DFT results

Calculations on GaIn₃Sb₄ (P3m1) (+1.5% equibiaxial strain in (0001)) with PET-MAD-S 1.6 (machine-learned potential) yield a strain energy of 4.354 meV per atom and a direction-averaged in-plane stress σ_ip (positive for tension) of 1.365 GPa.
Calculations on ZnCrTe₂ (R3̄m) with WC (remark: not the ground state) yield a net spin moment of 0.84 μ_B/atom.
With MACE-MPA-0+D3(BJ) (machine-learned potential), we obtain for SnAl2HfO6 (P4/mmm) a lowest q = 0 optical phonon frequency ν_opt (minus sign if imaginary) of -172.9 1/cm.
With PBE+D4, we obtain for α-arsenic (-1.2% strain applied along the [11̄00] axis) (remark: without LO-TO splitting) an ω_max(Γ) of 241 1/cm. Experimentally, unstrained As (R-3m) has a highest zone-centre phonon of 255.7 cm⁻¹ (single crystal, Raman scattering at room temperature).
With rVV10, we obtain for PtPdSe₄O₁₀ (P1̄) (+2.4% strain applied along the [001] axis) a strain energy of 0.731 meV per atom and an axial stress under uniaxial loading (tensile positive) of 0.666 GPa.
Calculations on SnPb₅CaGeO₂ (Amm2) with PBEsol yield a mass density of 9.007 g/cm3, a mean nearest-neighbor separation of 2.533 Å, a cell parameter a of 5.092 Å, a b lattice parameter of 9.180 Å and an average distance from the Pb site to its 2 nearest neighbors of 2.600 Å.
With BLYP, we obtain for Nb₂SrC₂ (P2/m) a volume per atom of 18.5 A^3/atom.
With PBE, we obtain for AlInSb₂ (Cm) (+1% strain applied along the [001] axis) an orientationally averaged effective hole mass (harmonic average) of 0.100 m₀.